According to hybrid DFT (HSE06), tetragonal Ba₂IrO₄ (space group #139) (at the lattice parameters of Sr₂IrO₄) (remark: doubtful: the cells may be in different spin or electronic states, so their differences needn't come from the stated change) has a DOS near E_F (about ±0.2 eV) of 0.331 states/eV per atom, a modulus of rigidity (Hill average) of 42.05 GPa, a Young's modulus (Voigt–Reuss–Hill average) of 118.5 GPa, a second-order elastic constant C11 of 276.8 GPa and a second-order elastic constant C12 of 260.9 GPa.
At the DFT (PBEsol) level, orthorhombic Cu₄In₃Sb (space group #65) (remark: doubtful) shows a DOS near E_F (about ±0.2 eV) of 0.365 states/eV per atom.
At the OFR2 level, rhombohedral Sc₃VRu₄ (space group #166) ((0001) in-plane biaxial strain of -1.5%) shows a DOS near E_F (about ±0.2 eV) of 0.572 states/eV per atom.
According to rVV10, hexagonal VPd₃ (space group #194) has a DOS near E_F (about ±0.2 eV) of 0.819 states/eV per atom, a spin polarization near E_F of 61.63 %, a modulus of rigidity (Hill average) of 62.20 GPa, a Young's modulus (Voigt–Reuss–Hill average) of 167.2 GPa, a second-order elastic constant C11 of 282.8 GPa and a second-order elastic constant C12 of 131.4 GPa. Experiment gives VPd3 (I4/mmm) a shear modulus of 75.5 GPa (ultrasonic sound velocities at 10 MHz).
According to DFT (r2SCAN), NbPt5Pd2 (space group I4/mmm) (on the lattice of NbPt5Cu2) has a DOS near E_F (about ±0.2 eV) of 0.785 states/eV per atom.
At the hybrid DFT (HSE06) level, L21 NbCo₂Al shows a DOS near E_F (about ±0.2 eV) of 0.169 states/eV per atom, a spin polarization near E_F of 60.12 % and a largest atomic spin magnetic moment of 1.356 μB. In experiments on it, the ordered moment is 0.67 μB (for Co).
At the DFT (r2SCAN) level, monoclinic CoNiC₂ (space group #6) shows a DOS near E_F (about ±0.2 eV) of 0.704 states/eV per atom and an average v_F of 2.594 10⁵ m/s.
According to DFT (r2SCAN), rhombohedral Hf₃Zr₃PtCu (space group #146) has a DOS near E_F (about ±0.2 eV) of 1.073 states/eV per atom.
At the hybrid DFT (HSE06) level, tetragonal CoPd₂ (space group #139) shows a DOS near E_F (about ±0.2 eV) of 0.269 states/eV per atom, a spin polarization near E_F of -25.59 % and a largest atomic spin magnetic moment of 2.415 μB.
According to DFT (r2SCAN), NbMoW5 (space group Cm) (-3% biaxial strain in the (001) plane) has a DOS near E_F (about ±0.2 eV) of 0.388 states/eV per atom, an energy difference ΔE with respect to the unstrained lattice of 43.79 meV per atom and a direction-averaged in-plane stress σ_ip (positive for tension) of -14.62 GPa.
According to DFT-LDA, tetragonal Ba₂Ni₂Pd₂Sb₃ (space group #119) has a DOS near E_F (about ±0.2 eV) of 0.591 states/eV per atom.
According to DFT (r2SCAN), Na2NiH4 (space group I4/mmm) has a DOS near E_F (about ±0.2 eV) of 0.134 states/eV per atom, a second-order elastic constant C13 of 24.42 GPa, a second-order elastic constant C33 of 54.24 GPa and a second-order elastic constant C44 of 26.32 GPa.
According to hybrid DFT (HSE06), monoclinic Ca₂Pt₂GaSn₃ (space group #8) has a DOS near E_F (about ±0.2 eV) of 0.284 states/eV per atom.
At the hybrid DFT (HSE06) level, rhombohedral Cd₂Zn₃Ga₃ (space group #155) ((0001) in-plane biaxial strain of +2%) (remark: doubtful) shows a DOS near E_F (about ±0.2 eV) of 0.252 states/eV per atom.
At the DFT-LDA level, AlMnPd6 (space group P4/mmm) shows a DOS near E_F (about ±0.2 eV) of 0.845 states/eV per atom, a spin polarization near E_F of 4.29 % and a largest atomic spin magnetic moment of 3.540 μB.
At the mBEEF level, IrAg7 (space group Fm-3m) shows a DOS near E_F (about ±0.2 eV) of 0.382 states/eV per atom.
At the r²SCAN+SOC level, tetragonal Mo₄IrRhCu₂ (space group #123) ((001) in-plane biaxial strain of -1.5%) shows a DOS near E_F (about ±0.2 eV) of 0.939 states/eV per atom.
At the HSEsol level, orthorhombic Zr₃AlSe (space group #63) (at the lattice parameters of Zr₃AlS) shows a DOS near E_F (about ±0.2 eV) of 0.526 states/eV per atom.
According to WC, SrRhHgGa2 (space group P4/mmm) has a DOS near E_F (about ±0.2 eV) of 0.558 states/eV per atom.
At the DFT (r2SCAN) level, tetragonal Ni₃Cd (space group #139) shows a DOS near E_F (about ±0.2 eV) of 1.004 states/eV per atom, an average v_F of 2.437 10⁵ m/s, a spin polarization near E_F of -68.93 %, a modulus of rigidity (Hill average) of 52.86 GPa, a Young's modulus (Voigt–Reuss–Hill average) of 143.2 GPa and a second-order elastic constant C11 of 198.9 GPa.
According to HISS, tetragonal Cr₂N (space group #136) has a DOS near E_F (about ±0.2 eV) of 0.480 states/eV per atom.
According to DFT (PBEsol), rock salt MoN has a DOS near E_F (about ±0.2 eV) of 0.811 states/eV per atom, an average v_F of 6.269 10⁵ m/s and an E − E(P63/mmc) of 392.5 meV per atom.
According to DFT (PBEsol), monoclinic Sr₂FeNbO₆ (space group #12) (ε_[010] = +2.4%, uniaxial) (remark: not the ground state) has a DOS near E_F (about ±0.2 eV) of 0.161 states/eV per atom, a spin polarization near E_F of 2.98 %, a largest atomic spin magnetic moment of 3.813 μB, an energy difference ΔE with respect to the unstrained lattice of 4.394 meV per atom and a uniaxial normal stress (compression negative) of 4.836 GPa.
According to SOGGA, monoclinic SrNiP₆ (space group #12) has a DOS near E_F (about ±0.2 eV) of 0.109 states/eV per atom.
At the DFT-LDA level, In3Ga2AsSb4 (space group R3m) shows a DOS near E_F (about ±0.2 eV) of 0.046 states/eV per atom.
At the DFT (r2SCAN) level, monoclinic CsRb₃Cu₂Sn₂ (space group #6) ((010)-plane biaxial strain: +1%, cell clamped out of plane) shows a DOS near E_F (about ±0.2 eV) of 0.682 states/eV per atom, an energy difference ΔE with respect to the unstrained lattice of 0.601 meV per atom and a direction-averaged in-plane stress σ_ip (positive for tension) of 0.306 GPa.
At the DFT (r2SCAN) level, monoclinic MgRh₆Cu (space group #12) shows a DOS near E_F (about ±0.2 eV) of 0.914 states/eV per atom.
According to DFT (r2SCAN), orthorhombic Sc₂CuGa₂ (space group #38) has a DOS near E_F (about ±0.2 eV) of 0.637 states/eV per atom.
According to SCAN, orthorhombic Au₂CdGeSe₂Te₂ (space group #42) has a DOS near E_F (about ±0.2 eV) of 0.102 states/eV per atom.
At the DFT (r2SCAN) level, D0a TaNi₃ (under uniaxial strain of +2% in the [100] direction, other dimensions fixed) shows a DOS near E_F (about ±0.2 eV) of 0.592 states/eV per atom, an energy difference ΔE with respect to the unstrained lattice of 5.525 meV per atom and a uniaxial normal stress (compression negative) of 7.483 GPa.
According to DFT-LDA, tetragonal MnAu₅Ag₂ (space group #139) has a DOS near E_F (about ±0.2 eV) of 0.332 states/eV per atom, a spin polarization near E_F of -13.27 %, a largest atomic spin magnetic moment of 3.973 μB and an orbital moment m_orb of the most strongly magnetic element of -0.012 μB.
According to DFT (PBEsol), MnTe (space group P63/mmc) (remark: doubtful) has a DOS near E_F (about ±0.2 eV) of 0.365 states/eV per atom.